[HSE06+D3] orthorhombic ordered KTe₀.₅Se₀.₅ (Pnma): theoretical least direct gap = 2.37 eV, theoretical band gap with spin-orbit coupling = 2.20 eV, density = 3.72 g/cm³, energy above competing phases = 8 meV/atom
[HSE06] monoclinic Cs₂I₄O₁₁ (P2₁): theoretical least direct gap = 4.64 eV, theoretical band gap with spin-orbit coupling = 4.51 eV, density = 4.58 g/cm³, energy above competing phases = -25 meV/atom
[HSE06] trigonal ordered Ga₀.₅Al₀.₅N (P3m1): theoretical least direct gap = 4.25 eV
[HSE06] monoclinic GeSe (P2₁/m): theoretical least direct gap = 0.60 eV, theoretical band gap with spin-orbit coupling = 0.50 eV; vs observed: GeSe (Pnma): band gap 1.2 eV (optical); GeSe (orthorhombic layered, Pnma): smallest direct gap 1.21 eV (300 K, photoreflectance)
[HSE06] rhombohedral NbTiCd₂O₆ (R-3): theoretical least direct gap = 3.06 eV, density = 5.18 g/cm³
[HSE06] Ga₅Lu₃O₁₂ garnet: theoretical least direct gap = 5.26 eV; vs observed: optical gap 5.53 eV (295 K, absorption onset)
[HSE06] alpha-BiB3O6 (C2): theoretical least direct gap = 5.85 eV
[HSE06] tetragonal W₂LaKO₈ (I-4): theoretical least direct gap = 5.72 eV
[HSE06] orthorhombic perovskite CrLaO₃: theoretical least direct gap = 4.44 eV; vs observed: optical gap 3.4 eV (orthorhombic, optical measurement)
[r2SCANh] tetragonal SnAl₂ZnN₄ (I-4): theoretical least direct gap = 2.97 eV, density = 5.20 g/cm³, energy above competing phases = 15 meV/atom
[HSE06] C (Fd-3m): theoretical least direct gap = 6.99 eV; vs observed: smallest direct gap 7.3 eV (ultraviolet reflectance with Kramers-Kronig analysis)
[HSE06] Ba2InUS6 (P21/c): theoretical least direct gap = 2.27 eV
[r2SCAN+U] BaBi2Co2O8 (R-3): theoretical least direct gap = 0.14 eV
[HSE06] Ag3Sn2Si3P6 (I-43m): theoretical least direct gap = 0.55 eV
[HSE06] orthorhombic Li₂RbI₃ (Pmn2₁): theoretical least direct gap = 4.65 eV
[r2SCAN+rVV10] tetragonal ZnMgK₂H₂F₄ (I4/mmm): theoretical least direct gap = 5.30 eV